Calculated properties

When CuIr₄Li₅Sc₄Sn₅W [I4̄] is calculated with r²SCANh (remark: without LO-TO splitting), the highest phonon wavenumber at q = 0 (without LO–TO splitting) is 420 cm-1. When cubic BaFeO₃ is calculated with r²SCAN+U, the formation energy is -2.16 eV atom⁻¹. We ran r2SCAN meta-GGA on hexagonal Laves phase Be₂V and found that its shear modulus μ is 135 GPa and its tensile modulus is 314 GPa. We ran Boltzmann equation in the hybrid HSE06 on Cs₂S₄SnZn [C2/c] (temperature: 300) and found that its average lattice thermal conductivity at room temperature from the Boltzmann transport equation (HSE06) is 0.50 W/m-K, its min. principal κ_L (300 K, BTE, HSE06) is 0.32 W/m-K, its κ_L anisotropy (max/min) at room temperature from the HSE06 phonon BTE is 1.86, its mean relative phonon linewidth at room temperature (BTE, HSE06) is 4.82 % and its proportion of lattice thermal conductivity due to interband phonon tunnelling at room temperature (Boltzmann transport, HSE06) is 26.90 %. We ran r²SCAN+rVV10 on ZnNb4S8 [F-43m] and found that its mass per unit volume is 4.62 g/cm³, its formation energy ΔE_cp relative to the most competing phases is 38 meV per atom and its cohesive energy is 5.32 eV atom⁻¹. We ran HSE06 hybrid DFT on inverse perovskite AuK₃O and found that its calculated minimum direct band gap is 1.53 eV. We ran Boltzmann equation in PET-MAD, on a structure that the potential relaxed and DFT didn't on B₁₂Cl₁₅K₃Sn [R3] (temperature: 300) and found that its average phonon linewidth-to-frequency ratio at room temperature from the Boltzmann transport equation with a machine-learned interatomic potential is 14.20 %. We ran HSE06 hybrid DFT on delafossite CuGaO₂ and found that its calculated bandgap energy is 2.45 eV. In the lab, it shows a band gap of 2.55 eV (powder, optical absorption).